r2SCAN50 predicts that GaBN₂ (P4̄m2) has a calculated VBM–CBM gap of 7.37 eV. rev-vdW-DF2 predicts that MoFe3Si2 (P4/mmm) has a cell volume per atom of 11.2 Å^3/atom. rev-vdW-DF2 predicts that InSnSb (P3m1) (-1.5% uniaxial strain along [0001]) has a density of states N(E) averaged over approximately EF ± 0.2 eV of 0.403 states/eV per atom, an E(ε) − E(0) of 0.488 meV/atom and an axial stress under uniaxial loading (tensile positive) of -0.391 GPa. DFT-HSE06 predicts that Ca4YScTe6 (C2/m) has a cell volume per atom of 30.1 Å^3/atom. DFT-PBEsol predicts that Pt₃In₄ (Cmmm) has a bulk modulus K of 135 GPa. DFT-r2SCAN predicts that Ba2Lu2O5 (P4/mmm) (at 12 GPa) has a calculated Eg^dir of 2.612 eV. PET-OMat-S+D3(BJ) (machine-learned potential) gives Al5AsSb4 (I-4) (at 1.5 GPa) a mean phonon thermal conductivity κph at a temperature of 300 K of 27.82 W/m·K, a phonon thermal conductivity perpendicular to the c-axis at 300 K of 28.34 W/m·K, a c-axis κ_lat at 300 K of 26.78 W/m·K and a Tr(κL)/3 at 300 K with zero isotopic mass variance of 28.26 W/m·K. rev-vdW-DF2 gives cinnabar (HgS) (P3221) (+3% biaxial strain in the (0001) plane) (remark: doubtful: two programs disagree under rev-vdW-DF2) a calculated Eg^dir of 1.515 eV. In experiments on unstrained HgS (cinnabar (alpha), P3121), the band gap is 2.1 eV (direct). DFT-r2SCAN predicts that Ca3SSe2 (P-3m1) (at 2 GPa) has a unit cell dimension a of 4.098 Å, a c of 10.05 Å, a D_calc of 3.525 g/cc, an average distance from each atom to its closest neighbor of 2.888 Å, a shortest center-to-vertex distance in the Se coordination polyhedron of 2.921 Å and a longest Se bond length in the first coordination shell of 2.922 Å. DFT-HSE06 gives Ti₄O₅ (I4/m) a calculated VBM–CBM gap of 0.00 eV. PBEsol+DMFT predicts that CaFeOS (Cmc2₁) has a max. long-lived d moment (PM state) of 3.753 Bohr magnetons and a max. instantaneous d moment of 3.789 Bohr magnetons. DFT-PBEsol gives TaHfInC (P-6m2) a calculated VBM–CBM gap of 0.00 eV. DFT-r2SCAN gives LaSF (P6̄m2) a C33 of 153.7 GPa, a C44 of 33.83 GPa, a Poisson's ratio (Voigt–Reuss–Hill average) of 0.303, a longitudinal wave velocity of the polycrystalline aggregate of 5.337 km s⁻¹, a polycrystalline shear wave velocity of 2.838 km s⁻¹ and a Debye temperature ΘD from the average sound velocity of 348.8 K. SevenNet-l3i5 (machine-learned potential) gives Pb₃CdS₄ (Pmmm) a ΔEf of -0.52 eV per atom. DFT-PBEsol predicts that wurtzite ZnO (P63mc) (+1.5% shear strain between [0001] and [11-20]) (remark: without LO-TO splitting) has a highest-frequency Γ mode without LO–TO splitting of 532 cm^-1. Experimentally, ZnO (P63mc) has a highest zone-centre phonon of 552 cm⁻¹ (the silent B1 mode, at 10 K, by inelastic neutron scattering, on a single crystal). PET-MAD-S 1.6 (machine-learned potential) predicts that Ba₃In₂O₆ (I4/mmm) (+3% shear strain between [110] and [001]) (remark: without LO-TO splitting) has a highest-frequency Γ mode without LO–TO splitting of 583 cm^-1.